Simulation summary

* ScHfIrAg [F-43m]: HSE06 C44 58.98 GPa, polycrystalline Poisson's ratio ν (Hill average) 0.364, vL (polycrystal) 4.239 km s⁻¹, polycrystalline shear wave velocity 1.962 km s⁻¹, ΘD (elastic) 249.9 K
* Ta2W3IrAl2 [P4mm]: PBEsol V/N 15.7 Å3/atom
* Ti2Nb2SeS [Imma], sheared by +2.25% between the [010] and [001] axes: HSE06+D3(BJ) calculated bandgap energy 0.00 eV
* AlBN2 [Pmc21], external pressure of 6 GPa: PBEsol lowest ω_opt(Γ) (< 0 if imaginary) 250.2 cm^-1, directionally averaged lattice thermal conductivity κL at 300 K 96.48 W/(m·K), Tr(κL)/3 at 300 K with zero isotopic mass variance 98.17 W/(m·K)
* Sr2AgZn [Amm2]: r2SCAN V/N 31.6 Å3/atom
* SrTiPt2In [I-4m2]: PBEsol V/N 21.2 Å3/atom
* AlAs [P42/mnm], ε = -3.6% along [110], all other strain components zero: r2SCAN E_strained − E_unstrained 10.19 meV/atom, uniaxial stress (+ tensile, − compressive) -3.797 GPa
* HfMo2C2N [P3m1]: r2SCAN density of states within about 0.2 eV of the Fermi energy 0.306 states/eV per atom, direction-averaged ωp 3.457 eV, in-plane Drude plasma frequency 4.205 eV, intraband plasma frequency ωp (E ∥ c) 0.700 eV, orientation-averaged ρλ product 17.75 10⁻¹⁶ Ω m², bulk resistivity × MFP, basal plane 12.02 10⁻¹⁶ Ω m²
* TiIr [Pnma]: PBEsol V/N 14.8 Å3/atom; vs observed: TiIr (P4/mmm): volume = 15.21 Å³/atom (diffraction)
* Ta3CN2 [Amm2]: PBEsol lowest ω_opt(Γ) (< 0 if imaginary) 130.4 cm^-1
* Hf2ZrRh [P4/mmm]: MS2 (remark: doubtful: it includes the strain energy of another functional's geometry) formation energy from the elements -0.43 eV/atom
* BaPdSi2 [R-3m]: SOGGA11 formation energy from the elements -0.61 eV/atom
* K2Sr2AsP [P-4m2]: PET-OMat-S (machine-learned potential) C44 9.02 GPa, polycrystalline Poisson's ratio ν (Hill average) 0.293, vL (polycrystal) 3.856 km s⁻¹, polycrystalline shear wave velocity 2.085 km s⁻¹, ΘD (elastic) 210.7 K
* SrLaGa4 [I-4m2]: HSE06 calculated bandgap energy 0.00 eV
* Cd5HgTe6 [P3m1]: r2SCAN V/N 35.3 Å3/atom
* SrRuP [P4/nmm], biaxially strained by -2.4% in the (001) plane: SevenNet-0 (machine-learned potential) E_strained − E_unstrained 16.62 meV/atom, mean in-plane stress (negative in compression) -4.464 GPa
* Sb2Se3 [C2/m]: M06-SX calculated bandgap energy 0.53 eV; vs observed: Sb2Se3 (phase not stated): band gap = 1.2 eV (direct, approximate value)
* FeNiSb [P-62m]: r2SCAN (remark: not the ground state) density of states within about 0.4 eV of the Fermi energy 0.599 states/eV per atom, spin polarization ratio near the Fermi energy -30.52 %, highest Gamma-point phonon wavenumber of the calculated cell 318.9 cm^-1, maximum atom-resolved spin moment 2.956 μB
* BaTa2S6 [P-31m]: LDA average electron effective mass 0.41 m0
* CsNaCd2As2 [P-3m1]: HSE06 calculated minimum direct band gap 0.637 eV
* CsNaCdTe2 [I-4m2]: PBEsol directionally averaged hole effective mass (harmonic mean) 0.342 m0, Hill-averaged shear modulus GH 10.43 GPa, VRH-averaged elastic modulus E 26.32 GPa, C11 38.76 GPa, C12 10.54 GPa
* rocksalt GaTe [Fm-3m], -3% [111] uniaxial strain: HISS+SOC (remark: without LO-TO splitting) highest Γ-point phonon frequency 73 cm^-1; vs observed: unstrained GaTe (C2/m): highest zone-centre phonon = 284 cm⁻¹ (Raman scattering)
* NaYRuH6 [F-43m], biaxially strained by -1.6% in the (111) plane: vdW-DF-cx V/N 9.2 Å3/atom
* TaVGe [Imma]: MACE-MPA-0 (machine-learned potential) (remark: without LO-TO splitting) highest Γ-point phonon frequency 338 cm^-1